Na3LiMo2O8·6H2O (R3c): calculated and measured properties

### Volume
| source | value | notes |
|---|---|---|
| r²SCAN | 10.46 Å³/atom | calculated |
| lab | 10.72 Å³/atom | diffraction |